Simulation summary

At the DFT-PBEsol level, SrPbSiGeO$_6$ (Pmmm) (-1.5% (001) biaxial strain) shows a unit-cell parameter a of 3.710 Å, a b-axis lattice constant of 5.210 Å, a lattice parameter c of 5.340 Å, a density ρ of 7.909 g/cc, a mean distance to the closest neighbouring atom of 1.982 Å and a d$_{min}$(O–first shell) of 1.808 Å.

According to MACE-MPA-0 (machine-learned potential), bromellite (BeO) has an average volume per atom of 7.1 Å^3/atom. When it is measured, the volume is 6.90 Å³/atom (diffraction).

At the PET-OMAD-S (machine-learned potential) level, Ru$_2$GeSi (P2$_1$) (ε_[010] = -1.5%, uniaxial) shows an average volume per atom of 13.4 Å^3/atom.

According to PET-MAD-S 1.6 (machine-learned potential), InH$_2$F (P4/mmm) has a formation energy per atom of -0.73 eV per atom.

At the SevenNet-0 (machine-learned potential) level, rocksalt HfN (Fm$\bar{3}$m) (ε_[001] = -1%, uniaxial) (remark: without LO-TO splitting) shows a maximum zone-center phonon frequency (no LO-TO splitting) of 364 cm^-1.

According to PET-OMat-S (machine-learned potential), Y$_2$Ni$_2$SiTe (R3m) has an average volume per atom of 20.1 Å^3/atom.

At the PW91 level, Zr$_3$Sn (Fm$\bar{3}$m) shows an average volume per atom of 22.3 Å^3/atom. In the lab, Zr3Sn (Pm-3n) shows a volume of 22.31 Å³/atom (diffraction).

According to PBEsol+D3(BJ), Ga2InAsSb2 (P3m1) (remark: doubtful: it includes the strain energy of another functional's geometry) has a formation energy per atom of -0.03 eV per atom.

According to GW (G₀W₀@PBE), MgTe (P63/mmc) (at 2 GPa) has a calculated smallest valence-to-conduction band gap at the same k-point of 1.664 eV. Experiment gives MgTe (F-43m) at ambient pressure a band gap of 3.5 eV (quoted in the Experimental column of Table 1).

According to DFT-PBE, a 2D slab of Ge$_2$SSe (ε$_{biax}$ = +4.8% in plane) has an EA of 3.62 eV.

According to RPBE, rhombohedral LiNbO$_3$ (R3c) (+1.5% (0001) biaxial strain) (remark: doubtful: the k-points may have missed a band edge, or a crossing of bands) has an electron effective mass m* of 1.35 mₑ.

According to DFT-PBEsol, Na$_5$NiSO$_2$ (P4/mmm) has a unit-cell parameter a of 4.555 Å, a lattice parameter c of 7.993 Å, a density ρ of 2.380 g/cc and a mean distance to the closest neighbouring atom of 2.187 Å. As measured, it has a = 4.582, c = 8.141 Å (diffraction).

At the SevenNet-0 (machine-learned potential) level, Mg$_3$O$_2$S (P$\bar{3}$m1) shows an incompressibility of 95 GPa.

At the DFT-PBE level, InAl$_3$P$_2$As$_2$ (Pmm2) (ε_[100] = +1.6%, uniaxial) shows a hole conductivity effective mass (directional harmonic mean) of 0.242 mₑ, an E$_{strain}$ of 1.872 meV atom⁻¹ and an axial stress under uniaxial loading (tensile positive) of 1.603 GPa.

At the DFT-PBEsol level, CuInC$_2$O$_6$ (R$\bar{3}$) (external pressure of 3 GPa) shows an average volume per atom of 10.0 Å^3/atom.

At the DFT-r2SCAN level, InAlO$_3$ (R32) shows a min. optical phonon freq. at Γ (imag. as negative) of 155.1 cm^-1.

At the DFT-PBE level, Ti2HfCN2 (P-3m1) (on the lattice of Ti2VCN2) shows a density of states within about 0.2 eV of the Fermi energy of 0.306 states/eV per atom, a free-carrier plasma energy averaged over all directions of 6.658 eV, a free-carrier plasma energy in the ab plane of 6.951 eV, a Drude ħω_p (c-axis component) of 6.028 eV, a product of resistivity and electron mean free path, averaged over directions of 8.519 10⁻¹⁶ Ω m² and a basal-plane resistivity scaling figure of merit (ρ$_{0λ}$) of 7.870 10⁻¹⁶ Ω m².

According to DFT (LDA), Pb$_3$HfZr$_2$O$_9$ (Cmmm) (remark: doubtful) has a hole conductivity effective mass (directional harmonic mean) of 0.488 mₑ.

According to DFT (LDA), BaCaYNbO$_6$ (F$\bar{4}$3m) (remark: doubtful: it includes the strain energy of another functional's geometry) has a formation energy per atom of -3.32 eV per atom.

At the DFT-PBEsol level, a 2D slab of Tl$_4$O$_3$ (ε$_{biax}$ = -2% in plane) shows an E$_{strain}$ of 5.004 meV atom⁻¹ and a mean in-plane 2D stress (positive = tensile) of -1.699 N/m.

At the DFT-PBEsol level, MgCdZnTe$_3$ (P3m1) shows a second-order elastic constant C$_{13}$ of 27.86 GPa, a second-order elastic constant C$_{33}$ of 73.68 GPa, a second-order elastic constant C$_{44}$ of 12.47 GPa, a Poisson's ratio (Hill) of 0.338, a longitudinal wave velocity of the polycrystalline aggregate of 3.479 km s⁻¹ and a v$_t$ (polycrystal) of 1.721 km s⁻¹.

According to Stillinger-Weber (force field), wurtzite CdTe (P63mc) (-0.5% biaxial strain in the (0001) plane) has an E$_{strain}$ of 0.435 meV atom⁻¹ and an average in-plane stress (σ$_{xx}$ + σ$_{yy}$)/2 (tensile > 0) of -0.412 GPa.

At the DFT-r2SCAN level, Sn3Ge5 (Cm) shows a d$_{min}$(Sn–first shell) of 2.596 Å and a maximum distance from Sn to its first-shell neighbors of 2.735 Å.

At the DFT-PBEsol level, KCu$_4$Se$_3$ (P4/mmm) shows a density of states within about 0.2 eV of the Fermi energy of 0.365 states/eV per atom.

At the DFT-PBEsol level, ZrSiO$_4$ (P2) shows a formation energy per atom of -3.03 eV per atom. Experiment gives ZrSiO4 (phase not stated) a formation enthalpy of -2033 kJ/mol (298 K).

According to DFT-r2SCAN, InBPAs (R3m) has a second-order elastic constant C$_{33}$ of 224.3 GPa, a second-order elastic constant C$_{44}$ of 46.46 GPa, a Poisson's ratio (Hill) of 0.250, an empirically estimated Vickers hardness of 7.576 GPa, a longitudinal wave velocity of the polycrystalline aggregate of 5.527 km s⁻¹ and a v$_t$ (polycrystal) of 3.192 km s⁻¹.

According to WC, WO$_2$ (Fm$\bar{3}$m) (external pressure of 6 GPa) has a density of states within about 0.2 eV of the Fermi energy of 1.372 states/eV per atom and an average v$_F$ of 2.175 10⁵ m/s.

At the r2SCAN+D3(BJ) level, Pt$_4$S$_3$Se$_5$ (P3m1) (-1.2% (0001) biaxial strain) shows an E$_{strain}$ of 3.344 meV atom⁻¹ and an average in-plane stress (σ$_{xx}$ + σ$_{yy}$)/2 (tensile > 0) of -2.237 GPa.

At the Tersoff (force field) level, Ge3Si (P3m1) (-1.5% uniaxial strain along [0001]) shows an average volume per atom of 21.7 Å^3/atom.

At the DFT-r2SCAN level, TaVS$_5$ (P2$_1$/m) shows an electron effective mass m* of 2.08 mₑ.

At the DFT-PBE level, MgZn$_3$O$_4$ (Cm) (-2.4% (100) biaxial strain) shows a calculated smallest valence-to-conduction band gap at the same k-point of 1.320 eV. As measured, Mg0.25Zn0.75O (alloy, wurtzite, P63mc) has a band gap of 3.8 eV (film, 300 K, optical absorption).

According to DFT (LDA), K$_5$AgS$_3$ (P$\bar{6}$2m) (-3% (0001) biaxial strain) has a calculated smallest valence-to-conduction band gap at the same k-point of 1.372 eV.